Calculated properties

| Crystal | Symmetry | System | experimental value | Theory | Remark | Result |
|---|---|---|---|---|---|---|
| 2H-CSi | - | wurtzite starting geometry | volume 10.34 Å³/atom (diffraction) | WC | - | atomic volume 10.5 Å^3/atom |
| W2S3Se | - | sheet | - | HSEsol | - | computed direct gap Eg,dir 2.381 eV |
| O6PbRe2 | R-3m | -2.4% [0001] uniaxial strain | - | PBE | - | atomic volume 13.3 Å^3/atom |
| InScSTe2 | - | sheet, +2% biaxial strain in its plane | - | LDA | doubtful | CBM depth below vacuum 4.95 eV |
| C6Co20Nb3 | Fm-3m | - | - | PBE | - | heat of formation 0.01 eV per atom |
| AlMoN2 | P-3m1 | - | - | revPBE | without LO-TO splitting | ω_max(Γ) 693 cm⁻¹ |
| ordered Ge0.1Si0.9 | R3m | +3% biaxial strain parallel to (0001) | - | PBEsol | doubtful: the gap is so narrow that the bands may be inverted | conduction-band effective mass 0.31 m_e |
| wurtzite InP | P63mc | - | InP (F-43m): volume 25.41 Å³/atom (diffraction) | PBE | - | atomic volume 26.3 Å^3/atom |
| La3LuO6 | Pm | shear strain of +3.6% between the [001] and [010] directions | - | PBE | doubtful | conduction-band effective mass 2.67 m_e |
| SSeSn | P3m1 | with the lattice vectors of ZrSSe | - | GW (G0W0 from PBEsol) | - | computed direct gap Eg,dir 1.961 eV |
| ordered Hf0.5Zr0.5O2 | P21/c | - | - | PBEsol | - | heat of formation -3.54 eV per atom |
| cubic F2Sr | - | - | static permittivity 6.5 (300 K, 500 Hz to 100 GHz) | PBE | - | εs 7.6 |
| AlF5Mn | Cmcm | spin polarisation off | - | optB86b-vdW+U | doubtful: it includes the strain energy of another functional's geometry | energy relative to the FM-initialized state 4510 meV per Mn atom |
| KAlMo2O8 | P-3m1 | at 3 GPa | - | PBEsol | - | εs 6.7 |
| PdPtTe4 | C2/m | -0.8% biaxial strain parallel to (001) | - | optB88-vdW | - | computed band gap Eg 0.00 eV |
| AsIPbZn | Pmm2 | - | - | PBEsol | - | density of states N(E) averaged over approximately EF ± 0.2 eV 0.333 states/eV per atom; avg. Fermi velocity vF 3.982 10⁵ m/s |